* double perovskite BiNaCs2Cl6: BEEF-vdW unit-cell parameter a 11.137 Å; vs experiment: a = 10.839 Å (cubic double perovskite, single crystal, 300 K, X-ray diffraction)
* Pb3Zr5 (P63/mcm, No. 193): HSE mean atomic volume 23 Å³/atom; vs experiment: volume 23.04 Å³/atom (diffraction)
* Ga3SmK3B12S12I (P6322, No. 182): LAK unit-cell parameter a 12.937 Å, lattice constant c 9.413 Å; vs experiment: a = 12.921, c = 9.318 Å (293 K, diffraction)
* andradite garnet Fe2Ca3Si3O12: HSEsol orientation-averaged shear modulus G 91.2 GPa, polycrystalline Young's modulus E 230 GPa, Poisson's ratio of a randomly oriented polycrystal 0.263, elastic stiffness constant C11 297 GPa, elastic stiffness constant C12 94.4 GPa, elastic stiffness constant C13 94.4 GPa; vs experiment: shear modulus 90 GPa (andradite garnet), C11 289 GPa (andradite, garnet, single crystal, 298 K, 96 mol% andradite), C12 92 GPa (andradite, garnet, single crystal, 298 K, 96 mol% andradite)
* zinc-blende InP (F-43m): rev-vdW-DF2 elastic stiffness constant C33 88.1 GPa, elastic stiffness constant C44 40.9 GPa, elastic stiffness constant C66 40.9 GPa; vs experiment: C44 44.2 GPa (zinc blende, 300 K)
* 3C-Ag: BEEF-vdW longitudinal sound velocity 3.32 km s⁻¹, shear-wave speed 1.57 km s⁻¹, Debye characteristic temperature 196 K; vs experiment: longitudinal speed of sound 3.6 km/s (approximate), transverse speed of sound 1.61 km/s (polycrystal, 295 K), Debye temperature 215 K (fcc)
* Tl2O (R-3m, No. 166): revPBE (remark: it relaxed far from the starting structure) mean atomic volume 39 Å³/atom; vs experiment: volume 22.51 Å³/atom (diffraction)
* half-Heusler SnNiHf: rev-vdW-DF2 unit-cell parameter a 6.078 Å; vs experiment: a = 6.08 Å (half-Heusler, MgAgAs type)
* rocksalt NaBr, r2SCAN+rVV10 optimized structure: RPA heat of formation -1.9 eV/atom; vs experiment: formation enthalpy -361 kJ/mol (cubic, 298 K)
* Tl3PS4 (Pnma, No. 62): r²SCAN+rVV10 binding energy per atom relative to free atoms 3.38 eV/atom
* Heusler Ni2NbGa (Fm-3m): revPBE mean atomic volume 14 Å³/atom
* Hg3Tl2Se4 (C2/c, No. 15): LAK unit-cell parameter a 12.751 Å, b-axis length 7.059 Å, lattice constant c 14.457 Å, ∠(a, c) 114.56 °